Calculated properties

- SnGa2GeS6 in #43: vdW-DF3-opt2 heat of formation -0.5 eV/atom
- CuSO4 in #62: LDA spin moment at the Cu site 0.51 Bohr magnetons [experiment: ordered moment = 0.83 μB (for Cu, 4.2 K)]
- Sr2SnS3F2 in Pnma: OFR2 heat of formation -2.2 eV/atom
- HgIn2S4 in Fd-3m, on the r2SCAN structure: QSGW with the vertex computed lowest direct bandgap 1.86 eV [experiment: smallest direct gap = 1.75 eV (optical reflection)]
- zircon-type ErPO4: GGA-PBEsol (remark: 4f levels left out) computed lowest direct bandgap 6.07 eV
- CuAl2-type FeGe2: revPBE+D3 spin moment at the Fe site 1.33 Bohr magnetons [experiment: ordered moment = 1.2 μB (for Fe)]
- NdN in #225: LDA cell length a 5.073 Å [experiment: a = 5.1 Å (diffraction)]
- BaEu2ZnO5 in Pnma: r2SCAN+D3 total magnetic moment per atom 1.3 μB/atom
- orthorhombic InLiS2: optB88-vdW cell length a 6.947 Å, unit-cell edge length b 8.075 Å, unit-cell edge length c 6.553 Å [experiment: a = 6.874, b = 8.033, c = 6.462 Å (orthorhombic wurtzite-type (beta-NaFeO2 type), Pna21 setting, X-ray diffraction, on the paper's own axes)]
- In5CoCe in #123: PBE0 cell volume per atom 24 Å3/atom [experiment: volume = 22.80 Å³/atom (diffraction)]
- Cr2O3 in R-3c: BLYP heat of formation -2.1 eV/atom [experiment: formation enthalpy = -1140 kJ/mol, or -2.363 eV/atom]
- InBiBa2Se5 in #36: GGA-PBEsol cell length a 4.301 Å, unit-cell edge length b 18.996 Å, unit-cell edge length c 13.063 Å [experiment: a = 4.328, b = 19.117, c = 13.181 Å (293 K, diffraction, on the paper's own axes)]
- Ni3Ce7 in #186: HSEsol cell volume per atom 26 Å3/atom
- Th2Se5 in Pbcn: r²SCAN heat of formation -1.8 eV/atom
- RbTbSe2 in R-3m: revPBE cell length a 4.304 Å, unit-cell edge length c 24.332 Å [experiment: a = 4.22, c = 23.631 Å (153 K, diffraction)]
- CdTl4I6 in #128: r2SCAN+rVV10 cohesive energy 2.51 eV/atom